First-principles data

Calculations on MoRe8 [I4/mmm] with DFT-PBEsol (remark: without LO-TO splitting) yield a maximum zone-center phonon frequency (no LO-TO splitting) of 211 cm⁻¹. With DFT-PBEsol, we obtain for Au₂Sr₄N [I4/mmm, no. 139] (remark: without LO-TO splitting) a maximum zone-center phonon frequency (no LO-TO splitting) of 299 cm⁻¹. Calculations on PtTa [P4/nmm, no. 129] (+3% biaxial strain in the (100) plane) with DFT-HSE06 (remark: without LO-TO splitting) yield a maximum zone-center phonon frequency (no LO-TO splitting) of 187 cm⁻¹. With PET-OMat-S (machine-learned potential), we obtain for rocksaline MoMgN₂ (+0.8% biaxial strain in the (11-20) plane) (remark: without LO-TO splitting) a maximum zone-center phonon frequency (no LO-TO splitting) of 735 cm⁻¹. Calculations on RuNb₃ [Fm3̄m, no. 225] (at 10 GPa) with HISS (remark: without LO-TO splitting) yield a maximum zone-center phonon frequency (no LO-TO splitting) of 258 cm⁻¹. With MACE-MPA-0 (machine-learned potential), we obtain for RhNbGe [F4̄3m, no. 216] (remark: without LO-TO splitting) a maximum zone-center phonon frequency (no LO-TO splitting) of 215 cm⁻¹. Measurements on ZnGeAs2 (I-42d) find a highest zone-centre phonon of 276 cm⁻¹ (room-temperature micro-Raman). Calculations on chalcopyrite ZnGeAs₂ with PET-OMAD-S (machine-learned potential) (remark: without LO-TO splitting) yield a maximum zone-center phonon frequency (no LO-TO splitting) of 266 cm⁻¹. Calculations on PbBaC₄N₄S₄ [C2, no. 5] with DFT-PBEsol (remark: without LO-TO splitting) yield a maximum zone-center phonon frequency (no LO-TO splitting) of 2042 cm⁻¹. Calculations on Ta2W3CN4 [P-6m2] with DFT-PBEsol (remark: without LO-TO splitting) yield a maximum zone-center phonon frequency (no LO-TO splitting) of 712 cm⁻¹. With DFT-PBEsol, we obtain for Ga₂CdO₄ [P4̄2m, no. 111] (+2.4% biaxial strain in the (001) plane, other dimensions held) (remark: without LO-TO splitting) a maximum zone-center phonon frequency (no LO-TO splitting) of 638 cm⁻¹. Calculations on CrB-type YGe [Cmcm, no. 63] (-1.6% biaxial strain in the (001) plane) with DFT-PBEsol (remark: without LO-TO splitting) yield a maximum zone-center phonon frequency (no LO-TO splitting) of 224 cm⁻¹. Calculations on AlNiMoW [F4̄3m, no. 216] with DFT-PBEsol (remark: without LO-TO splitting) yield a maximum zone-center phonon frequency (no LO-TO splitting) of 314 cm⁻¹.